Calculated properties

With PET-OMat-S (machine-learned potential), we obtain for calcium thiosilicate (Ca₂SiS₄) [Ama2] a volume of 23.1 A^3/atom.
With rSCAN, we obtain for hexagonal-diamond germanium (+2% [1-100] uniaxial strain) a volume of 23.2 A^3/atom. In experiments on unstrained Ge (Fd-3m), the volume is 22.63 Å³/atom (298 K, diffraction).